First-principles data

We ran PBEsol on ZrOsGa (space group P-62m) and found that its V/N is 16.2 Å3/atom.
We ran SCAN on CsGeP (space group P3m1) and found that its V/N is 29.0 Å3/atom.
When BSe (boron monoselenide) (space group R3m) is calculated with r2SCAN+rVV10, the V/N is 16.3 Å3/atom.
When CaAg2SeTe (space group P3m1) is calculated with HSE06, the V/N is 25.5 Å3/atom.
We ran HSE06 on NiAs-type ScTe (space group P63/mmc) (-2% biaxial strain in the (11-20) plane) and found that its V/N is 24.8 Å3/atom.
When TaWAu8 (space group Cmmm) is calculated with PET-MAD-S 1.6 (machine-learned potential), the V/N is 17.4 Å3/atom.
When BaCa2Sb2 (space group P-3m1) is calculated with PBEsol, the V/N is 37.6 Å3/atom.
We ran PBEsol on CuHfN2 (space group P3m1) and found that its V/N is 11.5 Å3/atom.
We ran GFN1-xTB (tight binding) on CV2 (space group P-3m1) and found that its V/N is 10.8 Å3/atom. When CV2 (Pbcn) is measured, the volume is 10.99 Å³/atom (diffraction).
When V2Pt3Zn (space group P4/mmm) (-1.5% uniaxial strain along [001]) is calculated with LDA, the V/N is 13.5 Å3/atom.
When ZnPb2Sn2Te5 (space group Imm2) is calculated with HSE12, the V/N is 32.3 Å3/atom.
We ran PBEsol+U on EuCa2Zn2 (space group Cmmm) and found that its V/N is 29.5 Å3/atom.